Simulation summary

vdW-DF-cx predicts that SrIn2As2 (P63/mmc) has a volume of 28.1 Å³ per atom.

HSE06+D3 gives B2 RuAl (Pm-3m) a volume of 12.6 Å³ per atom. In the lab, it shows a volume of 13.39 Å³/atom (diffraction).

rev-vdW-DF2 gives rock-salt LaSe (Fm-3m) a volume of 28.0 Å³ per atom. In experiments on it, the volume is 27.82 Å³/atom (diffraction).

r2SCAN-L gives α-CuN3 a volume of 13.4 Å³ per atom.